Computed values

| Crystal | Space group | Case | Method | Remark | Result | experimental value |
|---|---|---|---|---|---|---|
| LuAlP2 | P3m1 | in the unit cell of ScAlP2 | GGA-PBEsol | - | computed minimum direct energy gap 1.666 eV | - |
| BaTl2 | P6_3/mmc | - | GGA-PBEsol | doubtful | N(E) within ~0.2 eV of E_F 0.182 states/eV per atom | - |
| Ag2Al2SeS3 | C2 | - | PBE+D3(BJ) | - | m_e* 0.20 mₑ | - |
| HfTaCN | R3m | - | PET-MAD-S 1.6 (machine-learned potential) | - | cell volume per atom 12 Å³ per atom | - |
| Sb2Te3 | R-3m | (0001)-plane biaxial strain: -4.5%, cell clamped out of plane | PBE+D3(BJ) | without LO-TO splitting | highest Γ-point phonon frequency 184 cm^-1 | unstrained Sb2Te3 (rhombohedral, R-3m): highest zone-centre phonon = 165 cm⁻¹ (Raman spectroscopy) |
| BiAlS3 | P2_1/m | - | PET-OMat-S (machine-learned potential) | - | shear modulus (VRH average) 23.29 GPa; polycrystalline Young's modulus (Hill) 58.66 GPa; polycrystalline Poisson's ratio ν (Hill average) 0.259; polycrystalline longitudinal sound velocity 3.951 km s⁻¹; transverse elastic wave velocity in the polycrystal 2.253 km s⁻¹; Debye temperature (elastic) 258.3 K | - |
| Al3InP4 | P-43m | (001) plane strained biaxially by -0.5% | PBE+D3 | without LO-TO splitting | highest Γ-point phonon frequency 429 cm^-1 | - |
| MgZn5O6 | R3 | (10-10) plane strained biaxially by -3% | GGA-PBEsol | - | cell volume per atom 12 Å³ per atom | - |
| tetragonal PtS | - | (001)-plane biaxial strain: +2%, cell clamped out of plane | GW (G₀W₀@PBE) | - | computed minimum direct energy gap 1.249 eV | PtS (tetragonal, B17, P42/mmc): band gap = 0.64 eV (polycrystal, thermal gap, p-type) |
| TiMoN | I-4m2 | - | r²SCAN | doubtful: it includes the strain energy of another functional's geometry | total energy with respect to the Imma-ordered phase 7.683 meV/atom | - |
| CoPt2Si6 | Immm | - | GGA-PBEsol | - | N(E) within ~0.2 eV of E_F 0.164 states/eV per atom | - |
| rutile TiO2 | P4_2/mnm | -1.2% [001] uniaxial strain | GFN1-xTB (tight binding) | - | E(ε) − E(0) 1.100 meV/atom; σ_uniaxial (tensile > 0) -3.205 GPa | - |
| Sr2RuTaO6 | P4/mmm | - | LAK | - | N(E) within ~0.2 eV of E_F 0.195 states/eV per atom; spin polarization P close to the Fermi level -87.26 %; largest local spin magnetic moment μ_spin 0.783 Bohr magnetons | - |
| ScTlS2 | P6_3/mmc | (10-10) plane strained biaxially by -2% | HSE06 | - | computed band gap 1.4 eV | unstrained ScTlS2 (P63/mmc): band gap = 1.51 eV (optical) |
| YAgSTe | Pmm2 | (001) plane strained biaxially by -2% | PBE0@PBE | - | computed minimum direct energy gap 1.912 eV | - |
| RuCoAl2 | Fm-3m | - | r²SCAN | - | ΔE_f -0.7 eV/atom | - |
| hcp Sc | - | - | GGA-PBEsol | - | cell volume per atom 24 Å³ per atom | volume = 25.00 Å³/atom (diffraction) |
| HfZr3Se8 | P-3m1 | (0001)-plane biaxial strain: +1.5%, cell clamped out of plane | PBE+D3(BJ) | - | E(ε) − E(0) 4.494 meV/atom; average in-plane stress (σ_xx + σ_yy)/2 (tensile > 0) 1.964 GPa | - |
| ZrSeN2S | I-4m2 | - | LDA | - | cell volume per atom 15 Å³ per atom | - |
| h-BN | P63/mmc | at 0.5 GPa | GFN1-xTB (tight binding) | - | computed minimum direct energy gap 3.185 eV | BN (hexagonal (layered), P63/mmc): smallest direct gap = 6.42 eV (film, 300 K, photocurrent excitation spectroscopy) |
| Hf2ZrS6 | - | 2D slab | WC | - | electron affinity (EA) 5.2 eV | - |
| Hf3Sb2S3 | P-62m | - | PET-OMAD-S (machine-learned potential) | - | shear modulus (VRH average) 43.29 GPa; polycrystalline Young's modulus (Hill) 112.6 GPa; elastic stiffness c11 186.4 GPa; elastic stiffness c12 90.31 GPa; elastic stiffness c13 50.85 GPa; elastic stiffness c33 124.0 GPa | - |
| NaAuRe2O8 | I-4 | at 6 GPa | r²SCAN | - | cell volume per atom 13 Å³ per atom | - |
| WVS4 | P-6m2 | - | HSE06 | - | magnetization M 0.2 μB per atom | - |